Computed values

An isolated sheet of PtS2 (platinum disulfide) (biaxial in-plane strain ε = +4.8%) was studied in GFN1-xTB (tight binding) (remark: without LO-TO splitting), where its ω_max(Γ) equals 303 cm-1.

α-molybdenum digermanide (+2.4% strain applied along the [100] axis) was studied in PBEsol, where its V/N equals 15.7 Å^3/atom. Experiment gives unstrained MoGe2 (Pnma) a volume of 15.65 Å³/atom (diffraction).

HfZr2Nb2N5 (No. 107) (pressurized to 10 GPa) was studied in PET-OMAD-S (machine-learned potential), where its V/N equals 10.8 Å^3/atom.

Within PBEsol, GaAlPSb (No. 25) is found to have a V/N of 24.3 Å^3/atom.

ZnO (P63/mmc) was studied in SCAN (remark: doubtful: it includes the strain energy of another functional's geometry), where its energy difference ΔE with respect to the wurtzite phase equals 292.0 meV/atom.

HfRhGe (No. 189) (pressurized to 6 GPa) was studied in SCAN, where its DOS within ~0.2 eV of EF equals 0.565 states/eV per atom.

Pt2Si (P63/mmc) was studied in PBE, where its DOS within ~0.2 eV of EF equals 0.423 states/eV per atom.

FeOF (Pmn21) (-3.6% biaxial strain in the (001) plane) was studied in LDA, where its computed smallest direct gap equals 0.818 eV.

L10-ordered MnGa (pressurized to 9 GPa) was studied in PBE, where its unit-cell edge length a equals 2.675 angstrom, its cell length c equals 3.561 angstrom, its crystal density equals 8.124 g/cm^3, its ⟨dNN⟩ equals 2.598 angstrom, its distance from gallium to the closest atom in its first coordination shell equals 2.598 angstrom and its maximum first-shell Ga–neighbour separation r_max equals 2.675 angstrom.

Within SCAN, KHF2 (potassium bifluoride) (No. 140) is found to have a computed smallest direct gap of 8.342 eV.

Within MACE-MPA-0 (machine-learned potential), Cr5Te8 (No. 12) ((001) biaxial strain, ε = +1%) (remark: doubtful: it relaxed to a cell whose proportions differ from the given one's by over 8%) is found to have a V/N of 26.1 Å^3/atom.

ZrMo2N3 (P6322) (-2.4% biaxial strain in the (11-20) plane) was studied in PBE, where its DOS within ~0.4 eV of EF equals 0.398 states/eV per atom.

CoAg (P4/nmm) was studied in EAM (force field), where its bulk modulus K equals 135 GPa.

Ti4CN3 (No. 166) was studied in PBEsol, where its crystal density equals 5.391 g/cm^3, its ⟨dNN⟩ equals 2.108 angstrom, its unit-cell edge length a equals 2.989 angstrom, its cell length c equals 29.32 angstrom and its avg. NN distance at the Ti site (6 neighbors) equals 2.114 angstrom.

Within MACE-MPA-0 (machine-learned potential), WPtSi (Pnma) (remark: doubtful: it relaxed to a cell whose proportions differ from the given one's by over 8%; without LO-TO splitting) is found to have an ω_max(Γ) of 396 cm-1.

Within r²SCAN, HfTi2SiO8 (No. 6) (+3% strain along the [010] axis, no transverse cell relaxation) is found to have a ⟨dNN⟩ of 1.907 angstrom, a distance from silicon to the closest atom in its first coordination shell of 1.740 angstrom and a maximum first-shell Si–neighbour separation r_max of 1.941 angstrom.

Föppl-structure lithium peroxide (+0.5% strain applied along the [11-20] axis) was studied in r²SCAN, where its CBM effective mass equals 0.88 m₀.

Within PBEsol, SrFeNO2 (No. 123) (pressurized to 7.5 GPa) is found to have a relative volume variation of -4.283 %.

In4PAs3 (No. 38) was studied in PET-MAD-S 1.6 (machine-learned potential), where its energy relative to the ordered Pmm2 structure equals 1.782 meV/atom.

Within r²SCAN, HfSiO4 (hafnium silicate) (No. 115) is found to have a computed E_gap of 2.94 eV. As measured, HfSiO4 (amorphous) has a band gap of 6.0 eV.

Within rev-vdW-DF2, Hf2Si3C5 (R3m) is found to have a V/N of 12.5 Å^3/atom.

Within r²SCAN, BiFeO3 (bismuth ferrite) (No. 160) (pressurized to 16 GPa) is found to have a DOS within ~0.2 eV of EF of 0.401 states/eV per atom, a spin polarisation near the Fermi level of -53.33 % and a largest on-site spin moment of 3.112 μ_B. Experimentally, BiFeO3 (R3c) at ambient pressure has an ordered moment of 3.75 μB (for Fe).

Within LAK, LaLuS2Cl2 (No. 160) (pressurized to 6 GPa) is found to have a computed E_gap of 3.54 eV.

Within PBE, FeAu2Ni4 (R-3m) is found to have a ΔHf of 0.20 eV/atom.

cubic Laves phase TaCo2 was studied in PBE, where its V/N equals 12.6 Å^3/atom. In the lab, it shows a volume of 12.59 Å³/atom (diffraction).

Sb2Te3 (Pnma) (+2.4% uniaxial strain along [001], other dimensions held) was studied in HSE06@PBE, where its computed smallest direct gap equals 0.837 eV.

Within PBEsol, a sheet of PbSn3O4 (+1.2% uniaxial strain along a shortest lattice vector) (remark: doubtful) is found to have an ionisation energy of 4.66 eV.

LaCuTi2O6 (No. 123) was studied in LDA, where its lowest optical phonon frequency at Γ (imaginary shown as negative) equals -132.1 cm-1.

In2GaSe3 (No. 12) ((001) biaxial strain, ε = -1.5%) was studied in PBE+D3(BJ), where its maximum first-shell In–neighbour separation r_max equals 2.731 angstrom and its strain perpendicular to the (001) plane equals 3.348 %.

Within LDA, HfMoN2 (No. 164) is found to have a ΔHf of -1.25 eV/atom.

Within CHGNet 0.3.0 (machine-learned potential), LiTiWO5 (No. 38) is found to have a V/N of 12.1 Å^3/atom.

InBAl2As4 (Pm) was studied in PBEsol, where its directional harmonic mean hole mass ⟨1/mh*⟩⁻¹ equals 0.169 m₀.